Task: estimate the PBE0 result for yttrium tantalate in Cmmm (under 7.5 GPa).
Answer: computed min. direct gap 5.031 eV
Measurements on YTaO4 (C2/c) at ambient pressure find an optical gap of 5.0 eV (single crystal, absorption edge from Tauc plots of polarized transmittance).

Task: estimate the DFT (LDA) result for the aluminum zirconium oxide Al₂Zr₂O₇ in C2/m.
Answer: computed min. direct gap 3.479 eV

Task: estimate the PBEsol+U result for Al₂AsPO₈ in I-4.
Answer: computed min. direct gap 4.624 eV

Q: What does HSEsol give for the lead magnesium oxide PbMgO₂ in P4/nmm?
A: The computed min. direct gap is 2.840 eV.

Task: estimate the DFT (LDA) result for galena (PbS) in Fm-3m (remark: doubtful: the gap is so narrow that the bands may be crossed or inverted).
Answer: computed min. direct gap 0.034 eV
Measurements on it find a smallest direct gap of 0.41 eV (rocksalt, 300 K, direct).

Q: What does DFT-PBEsol give for a two-dimensional structure of germanium selenide (ε_biax = -3% in plane) (remark: doubtful: the k-points may have missed a band edge, or a crossing of bands)?
A: The computed min. direct gap is 0.626 eV.

Task: estimate the DFT-PBEsol result for Sc2InN3 in Immm.
Answer: computed min. direct gap 1.575 eV

Q: What does HSE06@PBE give for colquiriite LiCAF?
A: The computed min. direct gap is 9.919 eV.
Experimentally, it has a band gap of 12.65 eV (single crystal, synchrotron VUV reflection and luminescence excitation spectra).

Q: What does DFT (LDA) give for the calcium magnesium antimonide CaMg₂Sb₂ in P-3m1 ((10-10) in-plane biaxial strain of +1.2%)?
A: The computed min. direct gap is 1.437 eV.

Q: What does HSE06@PBE give for LiTaO3 in R-3c (+3% biaxial strain in the (0001) plane)?
A: The computed min. direct gap is 4.985 eV.
Experimentally, unstrained LiTaO3 (R3c) has a smallest direct gap of 4.9 eV (298 K).

Task: estimate the HSE06@PBE result for a sheet of ZrSSe (on the lattice of SnSSe).
Answer: computed min. direct gap 2.389 eV

Task: estimate the HSEsol result for the scandium aluminum nitride Sc₂AlN₃ in P-3m1.
Answer: computed min. direct gap 2.966 eV

Task: estimate the HSE06@PBE result for a two-dimensional structure of Re₃Te₂Se₂Br (ε_biax = +0.5% in plane).
Answer: computed min. direct gap 1.753 eV

Task: estimate the r2SCAN+D3(BJ) result for niobium oxytribromide in C2/m (cell parameters taken from PaOBr₃).
Answer: computed min. direct gap 1.839 eV

Q: What does HSE03 give for HfWO5 in Pmn21?
A: The computed min. direct gap is 2.032 eV.

Q: What does DFT (LDA) give for Mo₂S₃Se in P3m1 (-1.5% [1-100] uniaxial strain)?
A: The computed min. direct gap is 1.404 eV.